Computed values

Ag2MgO4 [P-1]
functional: r2SCAN meta-GGA
net magnetization: 0.00 Bohr magnetons per atom

cubic FeH3 [Pm-3m]
functional: r2SCAN meta-GGA
highest magnetic moment on any atom: 2.05 Bohr magnetons
saturation magnetic polarisation Js: 0.00 T
magnitude of the spin polarisation P at the Fermi energy: 0.0 %
energetic preference for ferromagnetism over the lowest-lying alternative ordering: -37 meV per magnetic atom

monoclinic AlNdBa2O5 [P21]
functional: HSE06 hybrid DFT
remark: 4f moments left out
net magnetization: 0.00 Bohr magnetons per atom

cubic Fe4ReTi3 [Im-3m]
functional: DFT-LDA
calculated Eg: 0.00 eV

tetragonal SnO
functional: r²SCAN+rVV10
heat of formation: -1.43 eV per atom
measured: formation enthalpy -285.8 kJ/mol (298 K)

monoclinic Al2BaAs2O7 [Cm]
functional: r2SCAN meta-GGA
net magnetization: 0.00 Bohr magnetons per atom

rhombohedral Al3RuNd2 [R-3m]
functional: DFT (PBE)
cell volume per atom: 20.4 Å^3/atom

La2Fe2O3S2 [I4/mmm]
functional: r2SCAN meta-GGA
highest magnetic moment on any atom: 3.21 Bohr magnetons
saturation magnetic polarisation Js: 0.00 T
energetic preference for ferromagnetism over the lowest-lying alternative ordering: -28 meV per magnetic atom
measured: ordered moment 3.3 μB (anti-Sr2MnO2Mn2Sb2 type, tetragonal, for Fe, 1.8 K, neutron powder diffraction)

cubic RuCoFeGe [F-43m]
functional: DFT (PBE)
theoretical density: 9.41 g/cm³
energy above the convex hull of competing phases: 45 meV per atom
energy of cohesion: 5.23 eV per atom
DOS(EF): 0.50 per eV per atom

monoclinic ReCaB3 [P21/m]
functional: r2SCAN meta-GGA
cell volume per atom: 11.0 Å^3/atom

monoclinic Ga2Li2Se3S [P21]
functional: DFT (PBE)
cell volume per atom: 23.2 Å^3/atom

Hf2TiCo4NiB2 [P4/mbm]
functional: r2SCAN meta-GGA
highest magnetic moment on any atom: 1.04 Bohr magnetons
saturation magnetic polarisation Js: 0.32 T
magnitude of the spin polarisation P at the Fermi energy: 76 %
energetic preference for ferromagnetism over the lowest-lying alternative ordering: 18 meV per magnetic atom

M'-TaYO4
functional: HSE06 hybrid DFT
calculated Eg: 5.70 eV
measured: optical gap 5.1 eV (at an unstated temperature, from absorption and luminescence, on a powder)

cubic InLu3C [Pm-3m]
functional: r2SCAN meta-GGA
cell volume per atom: 21.5 Å^3/atom

rhombohedral RhLiS2 [R-3m]
functional: r2SCAN meta-GGA
cell volume per atom: 15.9 Å^3/atom

monoclinic PtLi2O3 [C2/m]
functional: DD-r²SCANH with spin-orbit coupling
offset of the lowest direct gap above the band gap computed with DD-r²SCANH: 0.06 eV

tetragonal Ni2YB2 [I4/mmm]
functional: r2SCAN meta-GGA
theoretical density: 6.44 g/cm³
energy above the convex hull of competing phases: 116 meV per atom
energy of cohesion: 5.64 eV per atom
DOS(EF): 0.54 per eV per atom

orthorhombic CaCsCl3 [Cmcm]
functional: r²SCAN+rVV10
cell volume per atom: 30.3 Å^3/atom

rhombohedral Ni3Zr [R-3m]
functional: DFT (PBE)
heat of formation: -0.47 eV per atom

monoclinic CrCl2 [P21/c]
functional: r²SCAN+U
cell volume per atom: 24.1 Å^3/atom
measured: CrCl2 (Pnnm): volume 22.88 Å³/atom (diffraction)

tetragonal ZnLi2GeSe4 [I-4]
functional: r²SCAN+rVV10, under hydrostatic pressure
bulk modulus K under hydrostatic loading: 40 GPa

monoclinic CrKRbBr4 [P21]
functional: r²SCAN+rVV10
heat of formation: -1.55 eV per atom

tetragonal Ga4PtIr3Y2 [P-4m2]
functional: DFT (PBE)
heat of formation: -0.76 eV per atom

Be2AlB [Cmcm]
functional: r2SCAN meta-GGA
cell volume per atom: 9.1 Å^3/atom

orthorhombic CoO2H [Pmn21]
functional: r²SCAN+U
theoretical density: 5.58 g/cm³
energy above the convex hull of competing phases: 19 meV per atom
measured: CoO2H (NaHF2 type, R-3m): density 4.92 g/cm³ (X-ray density, X-ray powder diffraction)

LiPO3 [P212121]
functional: HSE06 hybrid DFT
cell volume per atom: 12.8 Å^3/atom
measured: LiPO3 (P21/c): volume 11.91 Å³/atom (diffraction)

monoclinic PtNiCs4Sb4 [C2/m]
functional: r2SCAN meta-GGA
theoretical density: 5.42 g/cm³
energy above the convex hull of competing phases: 12 meV per atom
energy of cohesion: 2.87 eV per atom

monoclinic VRuLa2O6 [P21/c]
functional: r²SCAN+U
cell volume per atom: 12.3 Å^3/atom

triclinic SiPH4I3 [P1]
functional: r²SCAN+D4
heat of formation: -0.12 eV per atom

pyrite-type PdF2
functional: r2SCAN meta-GGA
largest altermagnetic band splitting: 0.26 eV
avg. altermagnetic splitting ΔE_avg: 0.043 eV
energy gain of the most stable altermagnetic configuration over the lowest non-altermagnetic one: 2.9 meV per magnetic atom

orthorhombic PtNiLiO4 [Imma]
functional: r²SCAN+U
calculated direct band gap: 0.64 eV

OsZn5 [P63/mmc]
functional: r2SCAN meta-GGA
cell volume per atom: 14.0 Å^3/atom